Computed values

YZr₂N₃ (No. 139), (001) biaxial strain, ε = -1% by SevenNet-0 (machine-learned potential) (remark: without LO-TO splitting) → top zone-centre optical mode 451 cm⁻¹
Ni2AuCd (P4/mmm), +1% uniaxial strain along [100], other dimensions held by hybrid DFT (HSE06) (remark: without LO-TO splitting) → top zone-centre optical mode 213 cm⁻¹
RbMgBi (No. 129) by DFT (r2SCAN) (remark: without LO-TO splitting) → top zone-centre optical mode 245 cm⁻¹
Mg₂BN₂Br (No. 15) by B3LYP (remark: without LO-TO splitting) → top zone-centre optical mode 1738 cm⁻¹
HgZnTe2 (I-42d), at 4.5 GPa by Stillinger-Weber (force field) (remark: without LO-TO splitting) → top zone-centre optical mode 284 cm⁻¹
GaAl₅N₅P (No. 146) by DFT (r2SCAN) (remark: without LO-TO splitting) → top zone-centre optical mode 713 cm⁻¹
zinc-blende GaAs (F-43m), +0.75% shear strain between [110] and [001] by DFT-PBEsol (remark: without LO-TO splitting) → top zone-centre optical mode 265 cm⁻¹ [observed: unstrained GaAs (F-43m): highest zone-centre phonon = 269.1 cm⁻¹ (polycrystal, 295 K, micro-Raman)]
V₂TaSn (No. 63), at the lattice parameters of Ti₂TaSn by DFT-PBEsol (remark: without LO-TO splitting) → top zone-centre optical mode 250 cm⁻¹